Experimentally, NiGe (Pnma) has a volume of 13.40 Å³/atom (diffraction).
Task: estimate the PBE result for orthorhombic nickel monogermanide (space group No. 62).
Answer: mean atomic volume 13.7 A^3/atom